Calculated properties

Task: estimate the r²SCAN result for zinc-blende TiC (F-43m).
Answer: mean atomic volume 13 A^3/atom
When TiC (Fm-3m) is measured, the volume is 10.13 Å³/atom (diffraction).